Simulation summary

compound & space group & system & method & remark & volume per atom [Å³ per atom] & experiment \\
\hline
Ta2O5 & C2/m & -2.4% uniaxial strain along [100] & r2SCAN & - & 17.0 & unstrained Ta2O5 (Pmmm): volume 12.73 Å³/atom (diffraction) \\
ordered Sn0.25Ge0.75Se0.5Te0.5 & R3m & -1.5% [1-100] uniaxial strain & rev-vdW-DF2 & - & 26.3 & - \\
NiGeO3 & R-3 & R-3 order with 25% unlike pairs & PET-OMat-S (machine-learned potential) & - & 10.0 & - \\
Rh4CoSi2 & R-3m & ferromagnetic alignment & r2SCAN & doubtful & 13.4 & - \\
K3Ag3SbAs & R3m & at 3 GPa & PET-OMat-S (machine-learned potential) & - & 27.3 & - \\
CaFeSn & P4/nmm & - & PET-OMat-S (machine-learned potential) & - & 23.4 & - \\
TaV3Cu4 & Pmm2 & - & MS0 & - & 12.9 & - \\
ordered Sn0.5Ge0.5O2 & I-4 & - & HSE06 & - & 19.6 & - \\
Zr5Tl & Cmmm & - & r2SCAN & - & 22.9 & - \\
Zr2N2Te & Immm & - & PET-OMAD-S (machine-learned potential) & - & 19.2 & - \\
WIr2Co & Cmcm & - & PBEsol & - & 13.4 & - \\
HfSnS2Se2 & Cm & - & HSE06+D3(BJ) & - & 23.2 & - \\
MnIr8 & I4/mmm & - & HSE06 & - & 14.0 & - \\
Cr6CSe2 & C2/m & - & PET-OMat-S (machine-learned potential) & - & 12.5 & - \\
ordered KTa0.5Nb0.5O3 & Cm & +1% [001] uniaxial strain & r2SCAN & - & 12.9 & - \\
Cd2Hf7O16 & R-3 & - & SevenNet-0 (machine-learned potential) & - & 12.4 & - \\